Simulation summary

SCAN+rVV10 gives FePd2Ni (P2/m, no. 10) an atomic volume of 13.2 A^3/atom.
PET-OMat-S (machine-learned potential) gives LuMn2Sn2 (I4/mmm, no. 139) (remark: not the ground state) an atomic volume of 20.3 A^3/atom.
HSE06 gives UAg2Si2 (I4/mmm, no. 139) an atomic volume of 18.9 A^3/atom.
MACE-MPA-0 (machine-learned potential) predicts that Pr2PdZnO6 (R-3, no. 148) has an atomic volume of 12.6 A^3/atom.
PBEsol predicts that NaHoO2 (R-3m, no. 166) has an atomic volume of 13.6 A^3/atom.
PBEsol gives ZnWO4 (P-1, no. 2) (remark: doubtful: it relaxed to a cell whose proportions differ from the given one's by over 8%) an atomic volume of 11.0 A^3/atom. Experimentally, ZnWO4 (P2/c) has a volume of 11.07 Å³/atom (293 K, diffraction).
PBE0 gives B4 MgS an atomic volume of 22.6 A^3/atom. Experiment gives MgS (Fm-3m) a volume of 17.61 Å³/atom (diffraction).
PBEsol gives Mg5PdIn2 (I4/mmm, no. 139) ((001) plane strained biaxially by -1%) an atomic volume of 19.7 A^3/atom.
r2SCAN predicts that Cd2Ge2PBi2As (P1, no. 1) (P1-type order, 67% pairs of dissimilar atoms) has an atomic volume of 28.8 A^3/atom.
LDA gives Mg4Sn3 (Immm, no. 71) (under 2 GPa) an atomic volume of 22.0 A^3/atom.
PET-OMat-S (machine-learned potential) gives Ge5Se7 (C2/m) (remark: doubtful: it relaxed to a cell whose proportions differ from the given one's by over 8%) an atomic volume of 25.0 A^3/atom.
PBEsol predicts that B2 TaRu (Pm-3m) has an atomic volume of 15.5 A^3/atom. In experiments on it, the volume is 16.19 Å³/atom (diffraction).
LDA predicts that Sc2OsAu (P4/mmm) has an atomic volume of 17.0 A^3/atom.
PBEsol predicts that Hg2SnSiP4 (Fmm2, no. 42) has an atomic volume of 22.9 A^3/atom.
r2SCAN gives HfSnO4 (P-4m2, no. 115) an atomic volume of 11.2 A^3/atom.
r2SCAN gives Mg2Zn3SSe4 (R3m) an atomic volume of 23.4 A^3/atom.
M06-SX gives LiZrRhSn (F-43m) an atomic volume of 16.6 A^3/atom.
vdW-DF-cx predicts that Y2AuAg3 (P4mm, no. 99) has an atomic volume of 20.5 A^3/atom.
mBEEF predicts that PdGe (P63/mmc) has an atomic volume of 16.4 A^3/atom. In experiments on PdGe (Pnma), the volume is 15.75 Å³/atom (diffraction).
r2SCAN gives MnAl6 (Cmcm, no. 63) (under uniaxial strain of -2.4% in the [010] direction) an atomic volume of 14.8 A^3/atom.
r2SCAN gives Cs2Hg2Br2I3Cl (Pm, no. 6) (under uniaxial strain of +0.8% in the [001] direction) an atomic volume of 45.6 A^3/atom.
PBEsol predicts that KTlZn2Bi2 (P-3m1, no. 164) has an atomic volume of 30.5 A^3/atom.
LDA gives Al4CO4 (Cmc21, no. 36) (under uniaxial strain of +1% in the [100] direction) an atomic volume of 12.3 A^3/atom. In experiments on unstrained Al4CO4 (Cmc21), the volume is 12.46 Å³/atom (diffraction).
PBEsol gives InGa2 (I4/mmm, no. 139) (under uniaxial strain of +1% in the [100] direction) an atomic volume of 20.5 A^3/atom.